Calculated properties

[MACE-MPA-0+D3(BJ) (machine-learned potential)] HoSI [Pmmn] (remark: doubtful: it relaxed to a cell whose proportions differ from the given one's by over 8%): atomic volume = 33.9 Å³/atom
[HSE06 hybrid DFT] ScCu2Al3 [P6/mmm]: atomic volume = 15.8 Å³/atom
[PET-MAD-S 1.6 (machine-learned potential)] Au2Ag2Ga [C2/c]: atomic volume = 17.3 Å³/atom
[SevenNet-l3i5 (machine-learned potential)] CrNiP [Pnma] (remark: not the ground state): atomic volume = 11.4 Å³/atom
[MACE-MPA-0 (machine-learned potential)] La3Cu2Zn7 [C2/m]: atomic volume = 19.2 Å³/atom
[DFT (PBEsol)] SrScP [P4/nmm]: atomic volume = 27.1 Å³/atom
[r2SCAN meta-GGA] B2AlIn5Sb4As4 [Imm2]: atomic volume = 26.5 Å³/atom
[PET-MAD-S 1.6 (machine-learned potential)] Cs4Rb4ZnHgBi4 [C2/m]: atomic volume = 54.6 Å³/atom
[PET-OMat-S (machine-learned potential)] MoCr8 [I4/mmm]: atomic volume = 12.1 Å³/atom
[HSE06 hybrid DFT] Ca2MgZnN [P4/mmm]: atomic volume = 20.7 Å³/atom
[PET-MAD-S 1.6+D3(BJ) (machine-learned potential)] CdSnF6 [P4/mmm]: atomic volume = 19.1 Å³/atom; vs lab value: CdSnF6 (R-3): volume 15.06 Å³/atom (diffraction)
[r2SCAN meta-GGA] Zr2TiGe2 [P4/mbm]: atomic volume = 18.5 Å³/atom